{"compound": "orthorhombic HfTa3", "space_group": "Cmmm", "system": "-1.5% uniaxial strain along [001]", "method": "WC", "calculated band-gap energy [eV]": 0.00}
{"compound": "monoclinic ordered W0.5Mo0.5O3", "space_group": "Pm", "system": "-1.5% biaxial strain in the (001) plane", "method": "revPBE", "remark": "doubtful", "direction-averaged hole mass m_h (harmonic mean) [m0]": 1.687}
{"compound": "zincblende mercuric sulfide", "method": "DFT-LDA", "volume [Å3/atom]": 24.8, "expt.": "volume 25.05 Å³/atom (diffraction)"}
{"compound": "rhombohedral CrVO3", "space_group": "R3c", "method": "PBE+U", "volume [Å3/atom]": 10.5}
{"compound": "rhombohedral Sn2CGe", "space_group": "R3m", "method": "PET-OMat-S (machine-learned potential)", "second-order elastic constant C44 [GPa]": 31.85}
{"compound": "C15 ScAl2", "method": "DFT (PBEsol)", "N(E) within ~0.2 eV of E_F [states/eV per atom]": 0.604}
{"compound": "SnPtSe4", "space_group": "P2/m", "system": "+1% biaxial strain in the (100) plane, other dimensions held", "method": "r²SCAN+D3(BJ)", "average nearest-neighbor distance [Å]": 2.561, "smallest first-neighbour distance of tin [Å]": 2.690, "longest Sn–neighbour distance in the first coordination sphere [Å]": 2.719}
{"compound": "ferroselite (iron diselenide)", "system": "+2.4% uniaxial strain along [010]", "method": "DFT (PBE)", "remark": "doubtful", "strain energy per atom [meV per atom]": 7.712, "uniaxial stress (+ tensile, − compressive) [GPa]": 6.088}